{"formula": "Co1 Na9 O18 Si6", "sg": "#148", "xc": "r2SCAN+rVV10", "formation energy [eV/atom]": -2.5}
{"formula": "Ge3 La5 N1", "sg": "#130", "case": "(100) surface", "xc": "GGA-PBEsol", "work function [eV]": 2.2}
{"formula": "GdTaON2", "sg": "Pna21", "xc": "r²SCAN", "shear modulus [GPa]": 114, "Young's modulus [GPa]": 290}
{"formula": "K2BaTe", "sg": "I4/mmm", "xc": "r2SCAN+rVV10", "density [g/cm³]": 2.40, "energy above competing phases [meV/atom]": 51, "cohesive energy [eV/atom]": 2.65, "states at Fermi level [per eV per atom]": 0.55}
{"formula": "In1 Na1 Te2", "sg": "#166", "xc": "r²SCAN", "calculated band gap [eV]": 0.3}
{"formula": "Br2 C1 La4 O1", "sg": "#164", "xc": "r²SCAN", "remark": "the magnetic order is undecided", "magnetic moment [μB/atom]": 0.1}
{"formula": "Bi12 Br4 La1 Sr15", "sg": "#229", "xc": "r2SCAN+rVV10", "least plasma energy over polarisations [eV]": 2.24, "ratio of the second-greatest to the greatest of the three principal plasma energies": 1, "share of sunlight that a flat surface absorbs [%]": 66, "transmittance of daylight through a film 200 nm thick [%]": 6, "plasmonic quality −ε1/ε2 at 555 nm": 0.00, "reflectance at 555 nm [%]": 16}
{"formula": "Cd1 Hg2 S4 Zn1", "sg": "#121", "xc": "r2SCAN+rVV10", "density [g/cm³]": 6.19, "energy above competing phases [meV/atom]": 29, "cohesive energy [eV/atom]": 2.63}
{"formula": "KZnAs", "sg": "P63/mmc", "case": "temperature: 300", "xc": "Boltzmann equation in PET-MAD, on a structure that the potential relaxed and DFT didn't", "share of the lattice thermal conductivity that is tunnelling between modes at 300 K by the Boltzmann equation in a learned potential [%]": 1.43, "share of the heat-carrying phonons' scattering that is by four-phonon collisions at 300 K by the Boltzmann equation in a learned potential [%]": 15.8, "free path beyond which half of the heat is carried at 300 K by the Boltzmann equation in a learned potential [nm]": 22.3, "lattice thermal conductivity along a at 300 K by the Boltzmann equation in a learned potential [W/(m K)]": 6.38, "lattice thermal conductivity along b at 300 K by the Boltzmann equation in a learned potential [W/(m K)]": 6.38, "lattice thermal conductivity along c at 300 K by the Boltzmann equation in a learned potential [W/(m K)]": 1.61}
{"formula": "Ag3 Cl3 Ru4 Te8", "sg": "#31", "case": "gap: HSE06, wavelength: 365, period: 100, width: 30, height: 150", "xc": "r2SCAN with the gap of HSE06, with independent particles", "film's refractive index n at 365 nm": 3.62, "film's extinction coefficient k at 365 nm": 2.12}
{"formula": "GaAl4N5", "sg": "R3m", "xc": "HSE", "calculated least direct gap [eV]": 4.53, "calculated band gap with spin-orbit coupling [eV]": 4.11}
{"formula": "Cu1 S2 Sc1", "sg": "#156", "xc": "r²SCAN", "volume [Å³/atom]": 18, "observed": "volume 18.40 Å³/atom (diffraction)"}
{"formula": "ZnIn2NF5", "sg": "Pmn21", "xc": "r2SCAN+rVV10", "bulk modulus [GPa]": 72}
{"formula": "B1 Cu1 O3", "sg": "#62", "case": "temperature: 300", "xc": "HSE", "lattice thermal conductivity in its best direction at 300 K by the Boltzmann equation in HSE06 [W/(m K)]": 4.36, "mean lattice thermal conductivity with one isotope of each element at 300 K by the Boltzmann equation in HSE06 [W/(m K)]": 3.69, "share of the heat-carrying phonons' scattering that is by four-phonon collisions at 300 K by the Boltzmann equation in HSE06 [%]": 36.9, "free path beyond which half of the heat is carried at 300 K by the Boltzmann equation in HSE06 [nm]": 9.6, "lattice thermal conductivity along a at 300 K by the Boltzmann equation in HSE06 [W/(m K)]": 2.90, "lattice thermal conductivity along b at 300 K by the Boltzmann equation in HSE06 [W/(m K)]": 4.36}
{"formula": "Br4 Cl6 Cs4 Mg3", "sg": "#64", "xc": "r²SCAN", "formation energy [eV/atom]": -2.1}
{"formula": "Cs1 Ga1 Se2", "sg": "#15", "xc": "r2SCAN with the gap of HSE06, with independent particles", "film's extinction coefficient k at 193 nm": 1.58, "film's refractive index n at 193 nm": 2.21}